compound, space group, functional, result, experimental value
Y9In3N2, "P-3m1, trigonal", r2SCAN, magnetisation 0.064 T; spin polarisation at Fermi level 30 %, -
K3GdSi2O7, P63/mcm, r2SCAN, magnetisation 0.40 T, -
double perovskite Ba2MnReO6, -, r2SCAN, magnetisation 0.34 T; spin polarisation at Fermi level -100 %, saturation moment per atom 0.391 μB
Sc3VO6, "R-3, rhombohedral", r²SCAN+U, magnetisation 0.20 T, -
Gd6BiO12, "R-3, rhombohedral", r2SCAN, magnetisation 1.74 T; spin polarisation at Fermi level 100 %, -
VPt8, "I4/mmm, tetragonal", r2SCAN, magnetisation 0.013 T; spin polarisation at Fermi level 13 %, -
full-Heusler Co2MnAl, -, r2SCAN, magnetisation 1.06 T; spin polarisation at Fermi level 37 %, saturation magnetisation 0.988 T (bulk)
La5V2O12, "C2, monoclinic", r²SCAN+U, magnetisation 0.041 T, -